First-principles data

With PBEsol, we obtain for C54 TiSi<sub>2</sub> [Fddd, #70] a density of states within about 0.2 eV of the Fermi energy of 0.367 states/eV per atom, a G<sub>H</sub> of 120.4 GPa, a Hill Young's modulus E<sub>H</sub> of 286.1 GPa, a Hill-averaged Poisson ratio of 0.189, a polycrystalline longitudinal sound velocity of 8.667 km s⁻¹ and a speed of sound (shear waves, polycrystal) of 5.369 km s⁻¹. In the lab, it shows a shear modulus of 115 GPa, a Young's modulus of 258.9 GPa (293 K), a Poisson's ratio of 0.188 (single crystal, Hill average of Nakamura's measured elastic constants), a longitudinal speed of sound of 8.63 km/s (at room temperature, from the elastic constants, on a single crystal) and a transverse speed of sound of 5.345 km/s (single crystal, Hill average of Nakamura's measured single-crystal elastic constants). With r2SCAN, we obtain for L11 PtCu [R-3m] an a of 2.715 Å, a c-axis lattice parameter of 12.82 Å, a ρ<sub>calc</sub> of 15.74 g/cc, a ⟨d<sub>NN</sub>⟩ of 2.650 Å, a shortest Cu–X distance (X in the first shell) of 2.650 Å and a longest Cu bond length in the first coordination shell of 2.715 Å. In experiments on PtCu (R-3m), a = 2.7, c = 12.9 Å (L1_1 (rhombohedral, ordered)). In experiments on PtCu (hongshiite, R-3m), the density is 15.63 g/cm³.